DFT results

compound, symmetry, case, method, remark, result, experimental value
NaSn2P2, R-3m, -, r2SCAN+rVV10, -, net spin moment 0.00 μ_B/atom, -
Mn5Ir, Cmmm, -, "r2SCAN, from the optical spectrum", -, intraband plasma frequency 3.36 eV, -
Mg3Au2Ga, P-3m1, -, r2SCAN meta-GGA, -, mean atomic volume 17.8 A^3/atom, -
Sr2SbCl, R-3m, -, "r2SCAN with independent particles and G0W0's gap, at long wavelengths", -, long-wavelength birefringence in the independent-particle approximation 0.009; long-wavelength refractive index (IPA) 2.35, -
Fe3Zn10, Fmm2, -, r2SCAN meta-GGA, -, density 7.73 g/cm^3; energy above the lowest-energy combination of other phases 4 meV per atom; cohesive energy per atom 2.23 eV atom⁻¹; total density of states (TDOS) at EF 0.32 per eV per atom, -
Th2Au3Al4Si2, Cmmm, (151) surface, r2SCAN meta-GGA, -, workfunction 4.19 eV, -
SrAg4Si2, Cmmm, -, r2SCAN meta-GGA, -, formation energy -0.19 eV atom⁻¹, -
V4SiN3, Cmcm, -, r2SCAN meta-GGA, -, mean atomic volume 10.1 A^3/atom, -
NaYMgWO6, P21, -, HSE06 hybrid DFT, -, calculated bandgap energy 5.08 eV, -
Sr2SiS4, P21/m, -, HSE06 hybrid DFT, -, calculated bandgap energy 3.97 eV, "band gap = 4.35 eV (monoclinic P21/m, powder, diffuse reflectance)"
KTbZnTe3, Cmcm, -, HSE06 hybrid DFT, -, "HSE06 maximum zone-center phonon frequency without the non-analytical term correction 187 1/cm; HSE06 Raman efficiency of the most intense line above 50 cm⁻¹ 647.0 10⁻⁹ per cm and steradian; sum of HSE06 scattering efficiencies of all Raman peaks above 50 cm⁻¹ excluding longitudinal optical phonons 1548.7 10⁻⁹ per cm and steradian; integrated intensity of the strongest Raman mode normalized to the total spectral area, calculated with HSE06 42 %; ω of the strongest Raman mode in HSE06 123 1/cm", -
(112)-oriented Cu2SnTeS2 surface, Imm2, -, r2SCAN meta-GGA, may be polar, E_surf 0.33 J m⁻², -
Ti5CuSb3, P63/mcm, (11-20) surface, r2SCAN meta-GGA, -, workfunction 4.29 eV, -
HfV2O6, C2/m, -, r2SCAN+U, -, calculated Kane energy EP of the lowest direct interband transition 0.02 eV; calculated absorption onset offset E_onset − Eg 0.13 eV; birefringence at a wavelength of 589 nm 0.167; refractive index at 589 nm 2.22, -
ZnTe, -, -, HSE06 hybrid DFT, -, "smallest vertical energy difference, up to 5 eV, between the electron band and the next band near the conduction band edge in HSE06 2.89 eV", -
ordered Hf0.8Zr0.2N, I4/m, -, r2SCAN meta-GGA, -, "spread of SC gap Δ(k) over the FS, r2SCAN 50 %; intrinsic coherence length ξ0 64 nm; r2SCAN London penetration depth λL in the clean limit 33 nm; λep⟨(ħω)²⟩ with the r²SCAN functional 1122 meV²; logarithmic moment ω_log of the Eliashberg spectral function at the r2SCAN level 24.0 meV", -